| compound | symmetry | case | experiment | functional | remark | result |
|---|---|---|---|---|---|---|
| AgInI2 | - | atomically thin sheet, +0.8% uniaxial strain along a shortest lattice vector | - | HSE06@PBE | - | ionization energy 5.97 eV |
| monoclinic GaB5P6 | Cm | -0.75% biaxial strain in the (001) plane | - | GGA-PBE | - | longest distance from P to its first shell of neighbours 2.248 Å; strain normal to the (001) plane 0.132 % |
| WP2 | C2/m | +0.8% uniaxial strain along [010] | unstrained WP2 (C2/m): volume = 14.60 Å³/atom (diffraction) | PET-OMat-S (machine-learned potential) | - | volume 15.0 Å³ per atom |
| rhombohedral Fe3Co3S8 | R-3m | -1.5% biaxial strain in the (0001) plane | - | GGA-PBE | - | volume 14.3 Å³ per atom |
| orthorhombic GaIn7N8 | Pmm2 | - | - | SevenNet-0 (machine-learned potential) | - | volume 15.6 Å³ per atom |
| monoclinic NbTi3Si3Ge | Pm | +1.5% shear strain between [010] and [001] | - | GGA-PBEsol | - | theoretical band gap 0.00 eV |
| VNbO4 | P-421m | - | - | GGA-PBE | - | density of states within about 0.4 eV of the Fermi level 0.337 states/eV per atom; spin polarisation near the Fermi level 85.84 %; largest spin moment on one atom 1.837 μB |
| monoclinic In2GaAs3 | Cc | - | - | GGA-PBE | - | theoretical band gap 0.00 eV |
| orthorhombic PdPb4 | Ccce | -1% uniaxial strain along [010] | - | GGA-PBEsol | - | longest distance from Pd to its first shell of neighbours 2.900 Å; mean transverse strain 0.398 % |
| tetragonal Fe6PtAu | P4/mmm | - | - | r²SCAN | doubtful: it includes the strain energy of another functional's geometry | formation energy -0.01 eV per atom |
| hexagonal TaNbN2 | P-6m2 | +2.4% uniaxial strain along [1-100] | - | MACE-MPA-0 (machine-learned potential) | - | energy relative to the unstrained cell 10.33 meV/atom; uniaxial stress, positive in tension 12.69 GPa |
| Ge2BiSbTe5 | R3m | - | - | optB88-vdW | - | bulk modulus 29 GPa |
| monoclinic SnPtSe4 | P2/m | - | - | vdW-DF2 | - | formation energy -0.33 eV per atom |
| HfZrSn2Se8 | - | atomically thin sheet, on the lattice of HfZrSn2S8 | - | WC | - | electron effective mass 0.43 electron masses |
| YLuO3 | P3m1 | P3m1 order with 17% unlike pairs | - | MACE-MPA-0 (machine-learned potential) | - | energy relative to the P3m1 order with 33% unlike pairs 0.173 meV/atom |
| rhombohedral CuAg7O4 | R-3m | -1% biaxial strain in the (10-10) plane | - | BLYP+D3(BJ) | doubtful: the gap is so narrow that the bands may be crossed or inverted | theoretical band gap 0.07 eV |